Task: estimate the r²SCAN+rVV10 result for PdK2F4 [P4/mmm].
Answer: density 3.51 g/cm³, decomposition energy (negative if stable) -22 meV atom⁻¹ and crystal binding energy relative to isolated atoms 3.81 eV/atom

Task: estimate the r2SCAN result for Fe3Ge [Pm-3m].
Answer: density 8.11 g/cm³, decomposition energy (negative if stable) -41 meV atom⁻¹, crystal binding energy relative to isolated atoms 4.54 eV/atom and Fermi-level density of states 0.35 per eV per atom

Task: estimate the PBE result for Co3Fe4Ge [R-3m].
Answer: volume per atom 11.7 Å³ per atom

Task: estimate the r2SCAN result for Ti2N [P63mc].
Answer: net magnetization 0.24 μ_B/atom

Task: estimate the r2SCAN result for Ba2CaReO6 [Fm-3m] (species: InP).
Answer: energy given off on taking up solid InP 2.90 eV per formula unit and InP uptake by weight in the first reaction step 30.5 %

Q: What does r²SCAN+U give for CoBiF6 [P-1]?
A: The volume per atom is 14.6 Å³ per atom.

Q: What does r2SCAN give for BaCu2PdO4 [P4/mmm]?
A: The volume per atom is 15.5 Å³ per atom.

Task: estimate the PBE result for YCuZnSi2 [I-4m2].
Answer: net magnetization 0.00 μ_B/atom

Q: What does HSE06+D3 give for Cu2SrSe2 [Pnnm]?
A: The calculated energy gap is 1.47 eV.

Task: estimate the r2SCAN result for GaMn2La2Ge3 [I-4m2].
Answer: site magnetic moment (max.) 3.73 μ_B, net magnetization 0.00 T, Fermi-level spin polarization magnitude 0.0 % and min(E_non-FM) − E_FM -105.3 meV per magnetic atom

Task: estimate the HSE06 result for HoK3O3 [C2/m] (remark: 4f levels left out).
Answer: calculated energy gap 3.68 eV

Q: What does r²SCANh give for LiAsO3 [R3c]?
A: The formation energy per atom is -1.57 eV/atom.

Task: estimate the optB86b-vdW result for TeBr [C2/m].
Answer: volume per atom 32.8 Å³ per atom

Q: What does PBE give for Ni4H3 [Pm-3m]?
A: The net magnetization is 0.04 μ_B/atom.

Task: estimate the r2SCAN result for Li2Si2O5 [P-4].
Answer: volume per atom 11.8 Å³ per atom
As measured, Li2Si2O5 (Ccc2) has a volume of 11.23 Å³/atom (293 K, diffraction).

Q: What does r²SCAN+U give for TiMn2Mg3O6 [C2]?
A: The volume per atom is 10.1 Å³ per atom.

Q: What does GW (G₀W₀@r²SCAN) give for LiHSO4 [P1]?
A: The calculated energy gap is 10.03 eV.

Q: What does r²SCAN+rVV10 give for ordered Ba0.5Sr0.5Ag [P4/nmm]?
A: The formation energy per atom is 0.01 eV/atom.

Task: estimate the r²SCANh result for cubic perovskite TiPbO3.
Answer: calculated energy gap 2.60 eV

Task: estimate the r2SCAN result for BeSc3Si5 [P-62m].
Answer: net magnetization 0.00 μ_B/atom

Q: What does r2SCAN give for CoNiPt5 [Amm2]?
A: The site magnetic moment (max.) is 2.32 μ_B, the net magnetization is 0.53 T, the Fermi-level spin polarization magnitude is 27 % and the min(E_non-FM) − E_FM is 3 meV per magnetic atom.

Task: estimate the r²SCAN+U result for Nb2FeBa3O9 [P-3m1].
Answer: volume per atom 13.9 Å³ per atom

Q: What does r²SCAN+U give for ordered K0.5Na0.5NiF3 [Fm-3m]?
A: The net magnetization is 0.00 μ_B/atom.

Q: What does r2SCAN give for CuMn3Li2P3 [Imm2]?
A: The formation energy per atom is -0.59 eV/atom.

Q: What does r2SCAN give for MgYKTe3 [Cmcm]?
A: The formation energy per atom is -1.44 eV/atom.

Q: What does r2SCAN give for CsCaFe4As4 [P4/mmm]?
A: The density is 5.43 g/cm³, the decomposition energy (negative if stable) is 23 meV atom⁻¹, the crystal binding energy relative to isolated atoms is 3.76 eV/atom and the Fermi-level density of states is 0.57 per eV per atom.

Task: estimate the HSE06 result for Be5CaN4 [I-4].
Answer: calculated energy gap 3.99 eV

Q: What does r²SCAN+D4 give for Si3N2H6Br6 [Cm]?
A: The net magnetization is 0.00 μ_B/atom.

Q: What does HSE06 give for h-BN [P6_3/mmc]?
A: The calculated minimum direct band gap is 6.02 eV.
Measurements on BN (hexagonal (h-BN), P63/mmc) find a smallest direct gap of 6.45 eV (film, doped, 300 K, photocurrent excitation spectroscopy).

Task: estimate the r²SCAN+rVV10 result for Cs2NaUCl6 [Fm-3m].
Answer: volume per atom 31.9 Å³ per atom

Task: estimate the HSE06 result for AgTlSe [P2_1/m].
Answer: calculated energy gap 0.83 eV

Task: estimate the r2SCAN result for DyBS3 [P6_3/m] (remark: 4f moments left out).
Answer: net magnetization 0.00 μ_B/atom